Computed values

[r²SCAN+rVV10] MgNbS2Cl (#156): atomic volume = 18.7 A^3/atom
[r²SCAN+rVV10] Rb2NaYCl6 (#225): theoretical E_gap = 5.63 eV
[PBE0] YAlF6 (Fm-3m): magnetic moment = 0.00 μ_B/atom
[DFT-r2SCAN] Pt3Ga (P63/m): atomic volume = 15.1 A^3/atom; vs experiment: Pt3Ga (P4/mbm): volume = 14.76 Å³/atom (diffraction)
[DFT-r2SCAN] CuPS (#44): bulk modulus B_0 = 90 GPa
[r²SCAN+U] protactinium pentoxide (#194), without spin polarization: formation energy per atom = -3.95 eV per atom
[r²SCAN+U] sodium cobalt oxide (#33): mass per unit volume = 3.56 g/cm3, decomposition energy ΔE_d (compound minus competing phases) = 130 meV/atom
[DFT-HSE06] NaVO2F2 (#4): theoretical minimum direct band gap = 4.45 eV
[DFT-r2SCAN] RbMg4Sb3 (#123): atomic volume = 31.4 A^3/atom
[DFT-r2SCAN] Ca4Fe2Ti2O11 (#9): magnetic moment = 0.00 μ_B/atom
[DFT-PBE] KAgTe (#141): magnetic moment = 0.00 μ_B/atom
[DFT-PBE] K3BiS4 (#217): mass per unit volume = 3.06 g/cm3, decomposition energy ΔE_d (compound minus competing phases) = 115 meV/atom, cohesive energy = 2.94 eV per atom